When LaRu2BiO6 (lanthanum ruthenium bismuth oxide) (#155) is calculated with DFT (PBEsol), the a-axis length is 5.737 angstrom, the c is 12.64 angstrom, the ρ is 8.936 g cm⁻³ and the mean nearest-neighbour (NN) spacing is 2.092 angstrom.

We ran r2SCAN meta-GGA on MnPtBi (P42/mmc) and found that its ρ is 11.41 g cm⁻³, its mean nearest-neighbour (NN) spacing is 2.792 angstrom, its a-axis length is 4.449 angstrom, its c is 6.752 angstrom and its average Bi-site bond length (10 nearest neighbors) is 3.051 angstrom.

We ran PET-OMAD-S (machine-learned potential) on Ga3AsSb2 (#156) and found that its B_0 is 52 GPa.

When SbAlNP (P3m1) is calculated with DFT (PBEsol), the average volume per atom is 18.7 Å^3/atom.

We ran PET-MAD-S 1.6 (machine-learned potential) on wurtzite MgTe (under biaxial strain of +1.2% in the (0001) plane) and found that its average volume per atom is 34.3 Å^3/atom. Measurements on unstrained MgTe (P63mc) find a volume of 33.00 Å³/atom (diffraction).

When TiSiC2 (P3m1) is calculated with revPBE, the CBM effective mass is 0.75 m_e.

We ran GW (G₀W₀@PBE) on ordered In0.25Ga0.75N (#156) and found that its calculated E_g (direct) is 1.458 eV. When In0.25Ga0.75N (alloy, wurtzite, P63mc) is measured, the band gap is 2.71 eV (film, spectroscopic ellipsometry).

We ran DFT (PBE) on RuFe2Co intermetallic (#123) and found that its E_form is 0.09 eV per atom.

We ran DFT (PBEsol) on MoPbS4 (molybdenum lead sulfide) (#65) and found that its calculated VBM–CBM gap is 0.00 eV.

When YAlO3 (R-3c) (+2.25% shear strain between [0001] and [1-100]) is calculated with DFT (PBEsol), the ε_s is 56.4. Measurements on unstrained YAlO3 (orthorhombic, Pnma) find a static permittivity of 16 (at 1 MHz).

When ordered ZnS0.5Se0.5 (#156) (-0.75% uniaxial strain parallel to [11-20]) is calculated with Stillinger-Weber (force field), the average volume per atom is 21.4 Å^3/atom.

When MgSnZnO3 (magnesium tin zinc oxide) (#156) is calculated with r2SCAN meta-GGA, the CBM effective mass is 0.38 m_e.